DFT results

Crystal	Space group	Case	Method	Remark	Result	lab value
AgMgKTe2	I-4m2	-	PET-OMAD-S+D3(BJ) (machine-learned potential)	without LO-TO splitting	highest optical phonon frequency at Γ 268 1/cm	-
AlGaSe2	Pnma	-	LDA	doubtful: it includes the strain energy of another functional's geometry	formation energy per atom -0.57 eV/atom	-
rock salt InAs	-	-1.5% uniaxial strain along [110]	HISS	-	density of electronic states g(E) within roughly 0.2 eV on either side of the Fermi level 0.446 states/eV per atom; average vF 9.007 10⁵ m/s; energy difference ΔE with respect to the unstrained lattice 1.331 meV/atom; stress along the uniaxial loading direction (positive for tension) -1.339 GPa	-
BaHOCl	P63mc	-	r²SCAN	-	theoretical minimum vertical band gap 5.537 eV	-
V2Ta3	R-3m	-	r²SCAN	-	ρph(300 K) in the ab plane 34.32 μΩ-cm; e-ph resistivity at 300 K (I ∥ c) 31.58 μΩ-cm; EPC constant λ 1.089; electron mean free path at 300 K 2.023 nm	-
Cu3BiS4	I-42m	-	HSE06	-	volume 20.4 Å³ per atom	-
LaH2Br	R-3m	-	PET-MAD-S 1.6+D3(BJ) (machine-learned potential)	-	lowest Γ-point phonon frequency excluding acoustic modes (imaginary reported as negative) 42.20 1/cm	-
IrCo2Si3	P4/mmm	on the lattice of Ru2IrSi3	MACE-MPA-0 (machine-learned potential)	-	lowest Γ-point phonon frequency excluding acoustic modes (imaginary reported as negative) -86.65 1/cm	-
LiPt2B	P-3m1	-	HSE06	-	density of electronic states g(E) within roughly 0.2 eV on either side of the Fermi level 0.187 states/eV per atom; average vF 7.291 10⁵ m/s	-
HfNa2Li2Te4	C222	-	HSE06	-	theoretical electronic band gap 3.37 eV	-
Rh2O3(II)-type Al2O3	-	-	r2SCAN+D4	-	volume 8.3 Å³ per atom	Al2O3 (R-3c): volume = 8.47 Å³/atom (diffraction)
Zn3MgS2Te2	R3m	-	r²SCAN	-	volume 25.0 Å³ per atom	-
GaBN2	P-4m2	-	GGA-PBEsol	-	κL perpendicular to c at 300 K 95.19 W/m-K; isotopically pure lattice thermal conductivity κ_pure at 300 K, averaged over x, y and z 98.76 W/m-K	-
Ge2N2O	Imm2	-0.8% biaxial strain in the (001) plane	r²SCAN	-	volume 13.7 Å³ per atom	unstrained Ge2N2O (Cmc21): volume = 13.68 Å³/atom (diffraction)
Nb2TiBaO8	P-3m1	+1.5% uniaxial strain along [11-20]	PET-OMat-S+D3(BJ) (machine-learned potential)	-	energy difference ΔE with respect to the unstrained lattice 0.981 meV/atom; stress along the uniaxial loading direction (positive for tension) 1.227 GPa	-
Y6P3Te2S	C2/m	-	HSE06	-	volume 24.4 Å³ per atom	-
A15 W3Si	-	-	HSE06	-	volume 14.7 Å³ per atom	-
Zr6GaAl	P-6m2	-	vdW-DF-cx	-	formation energy per atom -0.32 eV/atom	-
PtRhIrTi	Pmmm	-	r2SCAN+SOC	-	density of electronic states g(E) within roughly 0.4 eV on either side of the Fermi level 0.513 states/eV per atom; mixing enthalpy with respect to P4/mmm TiIrPt2 and P4/mmm TiIrRh2 -45.96 meV/atom	-
AlYO3	R-3	-	LDA	-	formation energy per atom -3.62 eV/atom	AlYO3 (perovskite, Pnma): formation enthalpy = -1813.4 kJ/mol (298 K)
half-Heusler BiMgLi	-	-	GGA-PBEsol	-	cell parameter a 6.747 Å; D_calc 5.195 g/cm3; average nearest-neighbor distance 2.922 Å	a = 6.76 Å (antifluorite type)
Rb2LiIrI2Br4	C2/m	-	r²SCAN	doubtful	direction-averaged hole mass mh (harmonic mean) 2.179 m0	-
Ge4RuP4	P1	-	GGA-PBEsol	doubtful	orientationally averaged electronic relative permittivity εr,∞ 17.75; n_avg (long-wavelength limit, mean over directions) 4.214	-
CrCoO3	R-3	-	HSE06	-	volume 9.0 Å³ per atom	-